1. L12 ZrAl3 [Pm-3m]: hybrid DFT (HSE06) cell volume per atom 17.0 Å³ per atom [experiment: ZrAl3 (I4/mmm): volume 17.28 Å³/atom (diffraction)]
2. 3R-molybdenum(IV) sulfide, at 4 GPa: r²SCAN+D3(BJ) cell volume per atom 16.7 Å³ per atom [experiment: MoS2 (R3m) at ambient pressure: volume 17.68 Å³/atom (diffraction)]
3. CsKLi2ZrSe4 [P2, No. 3], -1% uniaxial strain along [100]: DFT (r2SCAN) cell volume per atom 30.9 Å³ per atom
4. W2IrRh [Cmmm, No. 65]: optB88-vdW cell volume per atom 15.0 Å³ per atom
5. ordered Mg0.5Zn0.5O [P-6m2, No. 187], at 2 GPa: DFT (r2SCAN) cell volume per atom 11.0 Å³ per atom
6. CsPSSe2 [Immm, No. 71], +0.8% uniaxial strain along [100]: MS1 cell volume per atom 36.9 Å³ per atom
7. Y2ZrInN [P4/mmm, No. 123]: SevenNet-0 (machine-learned potential) cell volume per atom 21.1 Å³ per atom
8. ordered Sn0.9Si0.1 [R3m, No. 160], +3% biaxial strain in the (0001) plane: DFT (LDA) cell volume per atom 34.1 Å³ per atom
9. Mg2Pd3Si [R-3m, No. 166]: hybrid DFT (HSE06) cell volume per atom 16.0 Å³ per atom
10. Ag2Cu2InSn [I4mm, No. 107]: DFT (r2SCAN) cell volume per atom 18.1 Å³ per atom
11. Nowotny–Juza lithium zinc nitride, +0.5% uniaxial strain along [111]: PET-OMat-S+D3(BJ) (machine-learned potential) cell volume per atom 9.5 Å³ per atom [experiment: unstrained LiZnN (F-43m): volume 9.67 Å³/atom (diffraction)]
12. RbKCu2Se2 [P-3m1, No. 164]: DFT (r2SCAN) cell volume per atom 25.1 Å³ per atom
13. AlB2N2P [P3m1, No. 156]: rVV10 cell volume per atom 10.7 Å³ per atom
14. Sr2PdCu [R3m, No. 160]: PET-MAD-S 1.6 (machine-learned potential) cell volume per atom 32.3 Å³ per atom
15. Ga2Al2N3P [P3m1], -0.8% biaxial strain in the (0001) plane: DFT (PBEsol) cell volume per atom 12.6 Å³ per atom
16. ordered Sc0.5Al0.5N [P4/nmm, No. 129]: DFT (r2SCAN) cell volume per atom 10.0 Å³ per atom
17. Mg3N2 (magnesium nitride) [P6_3/mmc, No. 194], -2.25% biaxial strain in the (0001) plane: DFT (PBEsol) cell volume per atom 12.1 Å³ per atom
18. MoSi2-type Au2Al [I4/mmm, No. 139]: SOGGA cell volume per atom 15.9 Å³ per atom
19. GaAlN2 [R-3m]: DFT (PBEsol) cell volume per atom 8.9 Å³ per atom
20. BaMgO2 [Cmcm, No. 63]: DFT (r2SCAN) cell volume per atom 15.7 Å³ per atom
21. YMoB4 [P6/mmm, No. 191]: PET-OMat-S (machine-learned potential) cell volume per atom 10.1 Å³ per atom [experiment: YMoB4 (Pbam): volume 10.51 Å³/atom (diffraction)]
22. Pt7Ni2 [P-31m, No. 162], at 7.5 GPa: BEEF-vdW cell volume per atom 14.6 Å³ per atom
23. RuSi (ruthenium monosilicide) [P4/nmm, No. 129]: OFR2 cell volume per atom 13.1 Å³ per atom
24. Al3BP3As [Pmm2, No. 25]: optB88-vdW cell volume per atom 18.9 Å³ per atom
25. ordered Sn0.2Ge0.8 [Imma, No. 74]: DFT (r2SCAN) cell volume per atom 25.2 Å³ per atom
26. Sr2IrNi [R3m, No. 160]: r²SCAN+D3(BJ) cell volume per atom 29.8 Å³ per atom
27. Y2FeZnC [P4/mmm]: hybrid DFT (HSE06) cell volume per atom 17.7 Å³ per atom
28. TiNiGe [P4/nmm, No. 129]: DFT (PBEsol) cell volume per atom 13.7 Å³ per atom
29. Ba2Al2O5 [C2/m]: DFT (PBEsol) cell volume per atom 13.9 Å³ per atom
30. SrSnS3 [R-3c, No. 167]: hybrid DFT (HSE06) cell volume per atom 23.9 Å³ per atom
31. Mg2SiSeS3 [P1]: DFT (PBEsol) cell volume per atom 22.5 Å³ per atom
32. HfGeO4 (hafnium germanate) [I4_1/amd, No. 141]: MACE-MPA-0+D3(BJ) (machine-learned potential) cell volume per atom 11.7 Å³ per atom [experiment: HfGeO4 (I41/a): volume 10.34 Å³/atom (diffraction)]